First-principles data

We ran DFT (PBE) on monoclinic Ta3Co8Al [No. 12] (P = 3 GPa) and found that its lattice constant a is 8.773 Å, its lattice constant b is 5.320 Å, its lattice constant c is 6.763 Å, its density is 11.85 g/cm³, its mean distance to the nearest neighbour is 2.471 Å and its shortest distance from Ta to its first shell of neighbours is 2.507 Å.
When tetragonal CoNi4Si10 [No. 139] (+0.5% (001) biaxial strain) is calculated with DFT (PBE), the lattice constant a is 3.854 Å, the lattice constant c is 26.84 Å, the density is 4.785 g/cm³, the mean distance to the nearest neighbour is 2.336 Å, the shortest distance from Si to its first shell of neighbours is 2.330 Å and the longest distance from Si to its first shell of neighbours is 2.725 Å.
When RhCo [R-3m] (+3.6% biaxial strain in the (11-20) plane) is calculated with DFT (PBE), the lattice constant a is 2.708 Å, the lattice constant c is 13.19 Å, the density is 9.899 g/cm³, the mean distance to the nearest neighbour is 2.598 Å, the shortest distance from Rh to its first shell of neighbours is 2.598 Å and the longest distance from Rh to its first shell of neighbours is 2.710 Å.
We ran PBE+U on CsRbVF6 [Cmcm] and found that its lattice constant a is 6.163 Å, its lattice constant b is 15.09 Å and its lattice constant c is 7.233 Å.
When SrNi2P4 (Fddd) is measured, a = 5.193, b = 9.56, c = 18.958 Å (90 K, on the paper's own axes). We ran DFT (PBE) on SrNi2P4 [Fddd] and found that its lattice constant a is 5.210 Å, its lattice constant b is 9.592 Å and its lattice constant c is 19.00 Å.
Experimentally, MnSnO3 (R-3) at ambient pressure has a = 5.359, c = 14.505 Å (diffraction). When ilmenite-type MnSnO3 [R-3] (at 6 GPa) is calculated with DFT (PBEsol), the lattice constant a is 5.317 Å, the lattice constant c is 14.13 Å, the density is 6.380 g/cm³, the mean distance to the nearest neighbour is 2.041 Å, the shortest distance from Mn to its first shell of neighbours is 2.073 Å and the longest distance from Mn to its first shell of neighbours is 2.276 Å.
We ran DFT (PBE) on orthorhombic BiSbO4 [No. 65] (P = 8 GPa) and found that its lattice constant a is 7.090 Å, its lattice constant b is 7.254 Å, its lattice constant c is 3.277 Å, its density is 7.779 g/cm³, its mean distance to the nearest neighbour is 2.048 Å and its shortest distance from O to its first shell of neighbours is 1.947 Å.
We ran r2SCAN meta-GGA on cubic AgCu2Sb [No. 216] (P = 2 GPa) and found that its lattice constant a is 6.387 Å, its density is 9.093 g/cm³, its mean distance to the nearest neighbour is 2.766 Å, its shortest distance from Ag to its first shell of neighbours is 2.766 Å, its longest distance from Ag to its first shell of neighbours is 2.766 Å and its change in volume is -1.899 %.
When tetragonal La2NiSiS6 [No. 123] (P = 15 GPa) is calculated with DFT (PBEsol), the lattice constant a is 4.361 Å, the lattice constant c is 8.676 Å, the density is 5.606 g/cm³, the mean distance to the nearest neighbour is 2.339 Å, the shortest distance from S to its first shell of neighbours is 2.166 Å and the longest distance from S to its first shell of neighbours is 2.180 Å.
As measured, unstrained MnO2 (rutile, P42/mnm) has a density of 5.026 g/cm³. We ran DFT (PBEsol) on orthorhombic MnO2 [No. 58] (+1% uniaxial deformation along [001]) and found that its lattice constant a is 4.303 Å, its lattice constant b is 4.417 Å, its lattice constant c is 2.860 Å, its density is 5.311 g/cm³, its mean distance to the nearest neighbour is 1.873 Å and its shortest distance from O to its first shell of neighbours is 1.873 Å.
When La3YO6 [R-3] (-1% biaxial strain in the (0001) plane) is calculated with DFT (PBE), the lattice constant a is 10.06 Å, the lattice constant c is 11.98 Å, the density is 5.703 g/cm³, the mean distance to the nearest neighbour is 2.318 Å, the shortest distance from O to its first shell of neighbours is 2.275 Å and the longest distance from O to its first shell of neighbours is 2.539 Å.
We ran DFT (PBEsol) on monoclinic RuNiGeSi [No. 4] (+1% uniaxial deformation along [010]) and found that its lattice constant a is 4.616 Å, its lattice constant b is 4.681 Å, its lattice constant c is 4.678 Å, its density is 8.558 g/cm³, its mean distance to the nearest neighbour is 2.399 Å and its shortest distance from Si to its first shell of neighbours is 2.402 Å.
When monoclinic MgCd2Zn3O6 [No. 8] (-3% uniaxial deformation along [001]) is calculated with DFT (PBEsol), the lattice constant a is 12.53 Å, the lattice constant b is 3.365 Å, the lattice constant c is 7.745 Å, the density is 5.700 g/cm³, the mean distance to the nearest neighbour is 2.002 Å and the shortest distance from Cd to its first shell of neighbours is 2.150 Å.
We ran r2SCAN meta-GGA on orthorhombic Al4P3As [No. 38] (+2.4% uniaxial deformation along [010]) and found that its lattice constant a is 3.909 Å, its lattice constant b is 8.005 Å, its lattice constant c is 10.92 Å, its density is 2.680 g/cm³, its mean distance to the nearest neighbour is 2.390 Å and its shortest distance from P to its first shell of neighbours is 2.382 Å.
We ran DFT (PBE) on Cu4SiCO6 [C2] (at 8 GPa) and found that its lattice constant a is 5.689 Å, its lattice constant b is 10.37 Å, its lattice constant c is 5.473 Å, its density is 4.247 g/cm³ and its mean distance to the nearest neighbour is 1.596 Å.
When tetragonal Ca2SnGeF8 [No. 99] is calculated with r2SCAN+rVV10, the lattice constant a is 4.118 Å, the lattice constant c is 9.716 Å, the density is 4.267 g/cm³ and the mean distance to the nearest neighbour is 2.155 Å.
We ran DFT (PBEsol) on Ti2Mo2C3 [R3m] (+2% biaxial strain in the (0001) plane) and found that its lattice constant a is 3.077 Å, its lattice constant c is 29.33 Å, its density is 6.703 g/cm³, its mean distance to the nearest neighbour is 2.128 Å, its shortest distance from Mo to its first shell of neighbours is 2.152 Å and its longest distance from Mo to its first shell of neighbours is 2.225 Å.
When W2MoO9 [P4/mmm] (at 3 GPa) is calculated with DFT (PBE), the lattice constant a is 3.813 Å, the lattice constant c is 11.44 Å, the density is 6.067 g/cm³, the mean distance to the nearest neighbour is 1.905 Å, the shortest distance from W to its first shell of neighbours is 1.907 Å and the longest distance from W to its first shell of neighbours is 1.911 Å.
We ran DFT (PBE) on hexagonal Nb7Mn6B8 [No. 175] and found that its lattice constant a is 9.206 Å and its lattice constant c is 3.148 Å.
When monoclinic Cr4ZrMo3N8 [No. 8] (-1.2% uniaxial deformation along [010]) is calculated with DFT (PBEsol), the lattice constant a is 22.11 Å, the lattice constant b is 2.768 Å, the lattice constant c is 4.870 Å, the density is 7.980 g/cm³, the mean distance to the nearest neighbour is 2.043 Å and the shortest distance from Zr to its first shell of neighbours is 2.185 Å.
We ran r2SCAN meta-GGA on tetragonal Ba2PbTi3O9 [No. 123] (P = 5 GPa) and found that its lattice constant a is 3.946 Å, its lattice constant c is 11.82 Å, its density is 6.939 g/cm³, its mean distance to the nearest neighbour is 2.129 Å and its mean distance from the Ti site to its 6 nearest neighbours is 1.972 Å.
We ran DFT (PBEsol) on cubic CrTe2 [No. 205] (spin polarisation off) and found that its lattice constant a is 6.366 Å, its density is 7.910 g/cm³ and its mean distance to the nearest neighbour is 2.620 Å.
When unstrained HfN (fcc, Fm-3m) is measured, the density is 13.94 g/cm³. When hexagonal HfN [No. 194] (+2.4% uniaxial deformation along [0001]) is calculated with DFT (PBEsol), the lattice constant a is 3.105 Å, the lattice constant c is 5.508 Å, the density is 13.90 g/cm³, the mean distance to the nearest neighbour is 2.261 Å, the shortest distance from Hf to its first shell of neighbours is 2.261 Å and the longest distance from Hf to its first shell of neighbours is 2.261 Å.
When Pt7NiGe2Si6 [Pm] (+0.8% uniaxial strain along [100]) is calculated with DFT-LDA, the lattice constant a is 8.166 Å, the lattice constant b is 3.569 Å, the lattice constant c is 8.109 Å, the density is 12.24 g/cm³, the mean distance to the nearest neighbour is 2.391 Å and the shortest distance from Ni to its first shell of neighbours is 2.346 Å.